Within optB88-vdW, N2SnSr in P4/nmm is found to have a calculated energy gap of 0.51 eV. Within DFT-PBE, Co3Pt3Al2 in Fmmm (spins alternating (001) planes) is found to have a calculated energy gap of 0.00 eV. h-boron nitride in P6_3/mmc (pressurized to 1.5 GPa) was studied in GFN1-xTB (tight binding), where its calculated energy gap equals 2.96 eV. Measurements on BN (hexagonal, P63/mmc) at ambient pressure find a band gap of 5.97 eV (single crystal). CuGe2 in I4/mcm (relaxed from Fmmm) was studied in DFT-PBEsol, where its calculated energy gap equals 0.00 eV. AsGa4P2Sb in Cm (shear strain of +2.25% between the [100] and [010] directions) was studied in PBEsol+D3(BJ), where its calculated energy gap equals 0.19 eV. Within GW (G₀W₀@PBE), antifluorite rubidium oxide is found to have a calculated energy gap of 2.66 eV. Within LDA+U, double perovskite Ba2MoNiO6 (pressurized to 4 GPa) is found to have a calculated energy gap of 2.04 eV. CaCdSe8Te2 in I-4 (pressurized to 4 GPa) was studied in DFT-PBE, where its calculated energy gap equals 0.00 eV. Mg2SnCdSe4 in P4/mmm was studied in DFT (r2SCAN), where its calculated energy gap equals 0.00 eV. LiCaAgAl in F-43m was studied in WC, where its calculated energy gap equals 0.00 eV. N8Pb3Si3 in R3 was studied in HSE06@PBE, where its calculated energy gap equals 1.30 eV. LiNbO3 in P4mm (+3.38% shear strain between [001] and [110]) was studied in DFT-PBEsol, where its calculated energy gap equals 1.80 eV. When unstrained LiNbO3 (R3c) is measured, the optical gap is 3.68 eV (direct, stoichiometric composition). Within DFT (r2SCAN), N2TaW in Pmm2 ((001) plane strained biaxially by -1.5%) is found to have a calculated energy gap of 0.00 eV. Within DFT-PBEsol, a two-dimensional structure of MoS3TeV (in-plane ε_xx = ε_yy = -1.2%) is found to have a calculated energy gap of 0.00 eV. NbSi4TaTi2 in Pmmm (pressurized to 16 GPa) was studied in DFT (r2SCAN), where its calculated energy gap equals 0.00 eV. C3Nb2Ta in Immm ((001) plane strained biaxially by +1.5%) was studied in DFT (r2SCAN), where its calculated energy gap equals 0.00 eV. Within HSE06@PBE, Na6TaNbO16 in C2 is found to have a calculated energy gap of 5.00 eV. Within revPBE, Sn2Ge2SSe3 in Pm (+3% biaxial strain in the (001) plane, other dimensions held) is found to have a calculated energy gap of 1.06 eV. Within HSE03, Mg7S8Zn in Cmmm is found to have a calculated energy gap of 2.75 eV. Ruddlesden-Popper O4Sr2Zr ([001] axis strained by -2.4%, remaining dimensions unchanged) was studied in HSE06@PBE, where its calculated energy gap equals 5.02 eV. Within DFT-PBE, Br3Li6N in Fm-3m (pressurized to 4 GPa) is found to have a calculated energy gap of 2.55 eV. AlGaO3 in R3c (pressurized to 10 GPa) was studied in MS2, where its calculated energy gap equals 4.65 eV. When AlGaO3 (alloy, R-3c) is measured, the band gap is 6.45 eV (film, XPS energy-loss onset). Within RPBE+U, CdMg3O8Zn4 in Pm is found to have a calculated energy gap of 1.62 eV. sodium arsenide in Fm-3m (uniaxial [110] strain of -1%) was studied in HSE06@PBE, where its calculated energy gap equals 0.86 eV.